First-principles data

compound & symmetry & system & theory & remark & result & experimental value \\
\hline
Sc4ZrO4 & I4/m & - & SevenNet-0 (machine-learned potential) & without LO-TO splitting & highest phonon wavenumber at q = 0 (without LO–TO splitting) 326 cm-1 & - \\
Ga2Se2Te & R-3m & - & r2SCAN+rVV10 & - & V/N 23.6 Å^3/atom & Ga2Se2Te (I41md): volume = 28.26 Å³/atom (diffraction) \\
ZnBeS2 & Pmc21 & - & LDA & - & calculated bandgap energy 3.00 eV & - \\
aluminium thiophosphate & I222 & - & r2SCAN+D3(BJ) & - & crystallographic density Dx 2.131 g/cm3; mean nearest-neighbour distance 2.083 Å; a-axis lattice constant 5.610 Å; lattice constant b 5.633 Å; unit-cell parameter c 9.181 Å; shortest distance between aluminum and a neighbouring atom 2.249 Å & - \\
Al2Ru & I4/mmm & - & LDA & - & E_f -0.66 eV/atom & - \\
Ru3CuNi2Pt2 & Fmmm & +1% isotropic strain within the (001) plane & PET-MAD-S 1.6 (machine-learned potential) & - & lowest q = 0 optical phonon frequency ν_opt (minus sign if imaginary) 38.98 cm-1 & - \\
In5Al2P4As3 & R3m & - & PBEsol & without LO-TO splitting & highest phonon wavenumber at q = 0 (without LO–TO splitting) 429 cm-1 & - \\
stannite-type HgCu2SiTe4 & - & uniaxially strained by +0.8% along [100] & r²SCAN & - & calculated Eg (direct) 0.288 eV & - \\
Al3GaZn2Ta6 & C2 & - & r²SCAN & - & calculated bandgap energy 0.00 eV & - \\
dibarium germanate & Ama2 & - & HSE06 & - & calculated Eg (direct) 5.277 eV & - \\
GaBAs2 & P-4m2 & pressurized to 9 GPa & PBE0-1/3 & - & calculated bandgap energy 2.19 eV & - \\
NbZrAs & I4/mmm & - & PET-OMat-S (machine-learned potential) & - & bulk modulus 150 GPa & - \\